Computed values

PbSnO3 in R-3c | HSE06+BSE | R(589 nm): 18.71 % | RI at 589 nm: 2.524
Ni2MoGe2Si4 in C222, keeping the Ti2MoGe2Si4 lattice | r²SCAN | mean nearest-neighbour distance: 2.408 Å | mean distance between the nickel site and the 10 closest atoms: 2.678 Å
NaLi2AcSb2 in P-3m1 | GGA-PBEsol | harmonic average of the effective mass of holes over crystal directions: 0.263 m0 | shear modulus (VRH average): 31.59 GPa | Hill-averaged Young's modulus: 75.11 GPa | C11: 86.27 GPa | C12: 17.03 GPa
CuAg5 in Cmmm, -3% isotropic strain within the (001) plane | GGA-PBEsol (remark: doubtful: the k-mesh, or the interpolation on it, may be too coarse) | electronic density of states near the Fermi level (within about 0.2 eV): 0.266 states/eV per atom
1T-TiS2, uniaxial strain ∥ [0001]: +2%, transverse dimensions constant | r²SCAN+D3(BJ) (remark: doubtful: the gap is so narrow that the bands may be crossed or inverted) | calculated minimum direct band gap: 0.635 eV
MgNbPt2 in P4/mmm | PET-OMAD-S (machine-learned potential) | shear modulus (VRH average): 81.23 GPa | Hill-averaged Young's modulus: 208.9 GPa | C11: 262.8 GPa | C12: 93.79 GPa | C13: 128.3 GPa | C33: 235.3 GPa
CaAg2Si2 in I4/mmm, -2.4% isotropic strain within the (100) plane | GGA-PBEsol | calculated band gap Eg: 0.0 eV
Fe2CoCuB4 in Imm2, uniaxial [100] strain of -1.6% | GGA-PBEsol | mean atomic volume: 8 Å3/atom
Al3Ga4N4P3 in Imm2 | r²SCAN | calculated minimum direct band gap: 0.373 eV
Ti2Hf2O7 in C2/m | MACE-MPA-0 (machine-learned potential) | mean atomic volume: 14 Å3/atom
C8H9N3O2Se2 in P-1 | LDA (remark: doubtful) | me*: 3.37 m0
MnC2N2S2 in C2/m, parallel spins | r²SCAN+D3(BJ) | calculated band gap Eg: 1.7 eV [expt.: MnC2N2S2 (C2/m): band gap 4.2 eV (powder, diffuse reflectance)]
Lu2C in R-3m, keeping the Y2C lattice | HSE06 | calculated band gap Eg: 0.0 eV
YC in F-43m | SOGGA11 | electronic density of states near the Fermi level (within about 0.2 eV): 1.100 states/eV per atom | mean Fermi velocity ⟨vF⟩: 3.262 10⁵ m/s | energy per atom referenced to the Cmcm structure: 476.1 meV atom⁻¹
ZrPt3Ge4 in Pm | optPBE-vdW (remark: doubtful: it includes the strain energy of another functional's geometry) | formation energy: -0.4 eV/atom
Pb2Cd3SnS6 in P3m1, on the lattice of Pb2Cd3SnSe6 | HSE06 (remark: doubtful: a control may not isolate what it is meant to, or may not be quite as described) | calculated band gap Eg: 1.3 eV
Ti3Ga in I4/mmm | r²SCAN | formation energy: -0.3 eV/atom
BeHgGe2As4 in Aem2 | r²SCAN | mean atomic volume: 23 Å3/atom
TaW4Cr4 in I4/mmm, at 9 GPa | r²SCAN+rVV10 | mean atomic volume: 14 Å3/atom
TaTi3Co12 in Immm | r²SCAN (remark: doubtful) | electronic density of states near the Fermi level (within about 0.4 eV): 0.789 states/eV per atom | spin polarisation in the vicinity of the Fermi level: -66.03 % | maximum spin magnetic moment on a single atom: 1.575 μB
Fr4Mg2TeSe3 in Cm | MS2 | harmonic average of the effective mass of holes over crystal directions: 1.442 m0
Rh6PdCu in C2/m, +1.5% isotropic strain within the (001) plane | r²SCAN | electronic density of states near the Fermi level (within about 0.4 eV): 1.333 states/eV per atom | energy difference ΔE with respect to the unstrained lattice: 7.655 meV atom⁻¹ | average in-plane stress (tensile positive): 5.818 GPa
UCo4Ga in F-43m | GGA-PBEsol | density ρ: 11.88 g/cc | mean nearest-neighbour distance: 2.490 Å | a-axis length: 6.723 Å | mean distance between the gallium site and the 16 closest atoms: 2.815 Å
C20H10N2 in P-1, at 2 GPa | TASK | me*: 2.46 m0
alpha-CO in P213, uniaxial strain ∥ [001]: -3.6%, transverse dimensions constant | DD-RSH-CAM | strong-absorption edge at α = 10 × 10⁴ cm⁻¹: 12.59 eV | R(589 nm): 1.685 % | RI at 589 nm: 1.298 | 589 nm extinction coefficient: 0.000 | RI at 193 nm: 1.333 | 193 nm extinction coefficient: 0.000 [expt.: CO (P213): refractive index 1.3 (film, at 632.8 nm, 20 K, laser interferometry)]
V4C2SnPb in P-6m2 | SCAN (remark: doubtful: it includes the strain energy of another functional's geometry) | formation energy: -0.3 eV/atom
La2O3 in Pnma | HSE06 | calculated minimum direct band gap: 4.113 eV [expt.: La2O3 (C-form, Ia-3): optical gap 5.6 eV (film, onset of strong absorption, UV absorption edge)]
Ga2STe2 in Imm2, +0.75% isotropic strain within the (100) plane | TASK | harmonic average of the effective mass of holes over crystal directions: 0.541 m0
Sr3Cr2N8 in R-3m | r²SCAN | magnetic moment per atom: 0.5 μ_B/atom
CdAsI in P21/m | LDA | electronic density of states near the Fermi level (within about 0.2 eV): 0.191 states/eV per atom
Nb6MnMg in Pm-3, on the lattice of Nb6MnAl | r²SCAN | shear modulus (VRH average): 54.85 GPa | Hill-averaged Young's modulus: 149.7 GPa | C11: 333.1 GPa | C12: 109.7 GPa | C44: 32.59 GPa | Poisson's ratio (Voigt–Reuss–Hill average): 0.364
Nb6CuP2 in P-62m | r²SCAN | calculated band gap Eg: 0.0 eV